Simulation summary

NiAu2In (P4/mmm), on the lattice of PdAu2In
functional: LDA
net magnetic moment μ: 0.0 μB/atom

full-Heusler MnCo$_{2}$Sn, +2.25% [110]/[001] shear strain
functional: r2SCAN
net magnetic moment μ: 1.3 μB/atom
lab value: unstrained MnCo2Sn (Fm-3m): saturation moment per atom = 1.225 μB (polycrystal, 4.2 K, magnetisation at 70 kOe)

Sc2MnAgC (P4/mmm), +0.5% uniaxial strain along [001]
functional: PBEsol
net magnetic moment μ: 0.0 μB/atom

NbCoGa2 (P4/mmm), -3% uniaxial strain along [100]
functional: AM05
net magnetic moment μ: 0.1 μB/atom

FeI$_{4}$ (Cmmm)
functional: SCAN+rVV10
net magnetic moment μ: 0.0 μB/atom

FeCu$_{4}$S$_{4}$ (I-42m)
functional: r2SCAN+rVV10
net magnetic moment μ: 0.4 μB/atom

Mn$_{2}$BiS (C2/m)
functional: optB88-vdW
net magnetic moment μ: 2.1 μB/atom

Ba$_{2}$FeLi (R3m)
functional: HSE06
remark: not the ground state
net magnetic moment μ: 0.8 μB/atom

MgMn$_{2}$Zn$_{4}$O$_{7}$ (R3m)
functional: HSE03
remark: not the ground state
net magnetic moment μ: 0.7 μB/atom

spinel MgV2O4 (Fd-3m), +0.8% uniaxial strain along [001]
functional: MS-B86bl
remark: not the ground state
net magnetic moment μ: 0.6 μB/atom

thortveitite-type cobalt pyroarsenate, P = 10 GPa
functional: mBJ
net magnetic moment μ: 0.5 μB/atom

MnCr$_{2}$Se$_{4}$ (P-1), -2% biaxial strain parallel to (001)
functional: PBEsol
net magnetic moment μ: 0.0 μB/atom

BaCrNiAs$_{2}$ (I-4m2), P = 4 GPa
functional: HSE06
remark: doubtful
net magnetic moment μ: 0.4 μB/atom

NiSbO$_{2}$ (C222$_{1}$), uniaxial strain ε = +2% along [100]
functional: r2SCAN
net magnetic moment μ: 0.3 μB/atom

MnCuPtAu (Pmmm)
functional: AM05
net magnetic moment μ: 0.0 μB/atom

ErNbAl$_{4}$ (F-43m)
functional: HSE06
net magnetic moment μ: 0.5 μB/atom

Ni8AgAu (P2/m)
functional: PBEsol
net magnetic moment μ: 0.5 μB/atom

VFe$_{2}$Cu (I-4m2)
functional: r2SCAN
remark: doubtful
net magnetic moment μ: 0.8 μB/atom

Mn$_{5}$Hg$_{3}$S$_{8}$ (P3m1)
functional: PBEsol
remark: not the ground state
net magnetic moment μ: 1.6 μB/atom

Fe$_{2}$Co$_{3}$Ge (P-3m1), uniaxial strain ε = -1% along [0001]
functional: PBEsol+SOC
net magnetic moment μ: 1.7 μB/atom

NbAgCo$_{3}$Ni (R3m), +0.75% biaxial strain parallel to (0001)
functional: MS0
net magnetic moment μ: 0.5 μB/atom

NbMoSi$_{4}$C$_{6}$ (P3m1)
functional: BLYP
net magnetic moment μ: 0.0 μB/atom

NbNiCo$_{4}$ (F-43m)
functional: LDA
net magnetic moment μ: 0.6 μB/atom

RuLaBa₂O₆ (P1̄), at 8 GPa
functional: vdW-DF-cx
remark: not the ground state
net magnetic moment μ: 0.3 μB/atom